Calculated properties

| Compound | Symmetry | System | Method | Remark | Result | experiment |
|---|---|---|---|---|---|---|
| KNbO2 | P-6m2 | - | r2SCAN | - | bulk modulus 153 GPa | - |
| Ir3Au2B2 | P6_3/mmc | - | r2SCAN | - | net magnetic moment μ 0.00 μ_B/atom | - |
| Mg4Be3ZnH16 | Pm | - | HSEsol | - | average volume per atom 9.1 Å3/atom | - |
| Ti6AgHg | Pm-3 | - | r2SCAN+rVV10 | - | net magnetic moment μ 0.00 μ_B/atom | - |
| scheelite DyVO4 | - | - | HSE06 | 4f levels left out | calculated band gap 4.36 eV | DyVO4 (I41/amd): band gap = 3.72 eV (powder, diffuse reflectance) |
| Mg8InTe6Se3 | P1 | - | HSEsol | - | calculated band gap including spin-orbit coupling 0.91 eV; density ρ 3.93 g/cm^3; formation energy ΔEcp relative to the most competing phases 77 meV per atom | - |
| MnFe4Ga | P-1 | (1-22) surface | r2SCAN | - | surface energy σ 2.03 J/m^2 | - |
| CuP15 | P21/c | - | HSEsol | - | calculated band gap 1.77 eV | - |
| Cs2ZnTiTe4 | Fddd | - | r2SCAN | - | ΔEf -1.04 eV atom⁻¹ | - |
| Ge2Si17 | R3 | - | the study of doping limits (r2SCAN, against HSE06's band edges) | - | depth of the n-type pinning level below the bottom of the conduction band -1.19 eV | - |
| Ti4Nb2HgB10O2 | P-6m2 | - | r2SCAN | - | density ρ 6.21 g/cm^3; E_coh 6.47 eV atom⁻¹; density of states at the Fermi level 0.235 per eV per atom | - |
| Ti7Pd11In2 | P4/mmm | - | r2SCAN | - | modulus of elasticity in shear 38 GPa; elastic modulus (E) 105 GPa | - |
| ZnGa3As3Te | R3m | - | HSE06 | - | calculated Eg^dir 1.15 eV; calculated band gap including spin-orbit coupling 0.98 eV | - |
| Ca2MgGeS4 | P3m1 | - | r2SCAN | - | average volume per atom 21.4 Å3/atom | - |
| Ge5SiAs4 | C2/m | - | r2SCAN | - | modulus of elasticity in shear 14 GPa; elastic modulus (E) 35 GPa | - |
| (001)-oriented LaB2C2 surface | P4/mbm | - | r2SCAN | on (001), C next to La, H to C and La | r2SCAN CH4(g) dissociative chemisorption barrier 1.07 eV; ΔE‡_diss(CH4*, r²SCAN) 1.19 eV; CH4 dissociation TS energy (r2SCAN) 1.07 eV | - |
| HfNiAs | R3m | - | r2SCAN | - | density ρ 11.02 g/cm^3; formation energy ΔEcp relative to the most competing phases 69 meV per atom; E_coh 5.45 eV atom⁻¹; density of states at the Fermi level 0.41 per eV per atom | - |
| CdF2·2H2O | C2221 | - | r2SCAN+D4 | - | bulk modulus 57 GPa | - |
| Mg3Pt3Au2Be | P-62m | (11-20) surface | r2SCAN | - | surface energy σ 1.35 J/m^2 | - |
| Cu2In2SiS6 | Cc | - | HSE06 | - | net magnetic moment μ 0.00 μ_B/atom | - |
| GaIrV2O8 | Cm | - | r2SCAN+U | - | net magnetic moment μ 0.00 μ_B/atom | - |
| Th10Bi7 | P-31m | - | r2SCAN+rVV10 | - | ΔEf -0.66 eV atom⁻¹ | - |
| Sr5V3O13 | P63/m | - | r2SCANh | - | maximum local moment m_max 0.90 μB; μ_0M_s 0.00 T; min(E_non-FM) − EFM -6 meV per magnetic atom | - |
| Fe2O3 | Pbca | - | r2SCAN+U | - | net magnetic moment μ 0.00 μ_B/atom | Fe2O3 (maghemite (γ)): saturation moment per atom = 0.486 μB (0 K) |
| ScTi2B6 | R-3m | - | r2SCAN | - | modulus of elasticity in shear 251 GPa; elastic modulus (E) 556 GPa | - |
| LiCuO2 | C2/m | - | r2SCAN+U+rVV10 | - | average volume per atom 9.3 Å3/atom | - |
| MgZnAs4 | F222 | - | G0W0 with spin-orbit coupling | - | calculated band gap 1.90 eV | - |
| MgZnSe2 | Pmn2_1 | - | the study of doping limits (r2SCAN+rVV10, against HSE06's band edges) | - | depth of the n-type pinning level below the bottom of the conduction band -0.05 eV; p-type pinning level E_pin − E_VBM -0.05 eV | - |
| Sc2WRe3 | P6_3/mmc | - | r2SCAN | - | density ρ 13.20 g/cm^3; formation energy ΔEcp relative to the most competing phases -11 meV per atom; E_coh 6.74 eV atom⁻¹; density of states at the Fermi level 0.51 per eV per atom | - |
| Ta41Sb8Se8 | P4/mmm | - | r2SCAN | the magnetic order is undecided | maximum local moment m_max 0.70 μB; μ_0M_s 0.00 T; magnitude of the spin polarization at the Fermi level 0.00 %; min(E_non-FM) − EFM -3 meV per magnetic atom | - |
| perovskite CaMnO3 | Pnma | - | r2SCAN+U | - | average volume per atom 10.3 Å3/atom | - |
| Ti3Mo3Re | Pnma | - | r2SCAN | - | ΔEf -0.19 eV atom⁻¹ | - |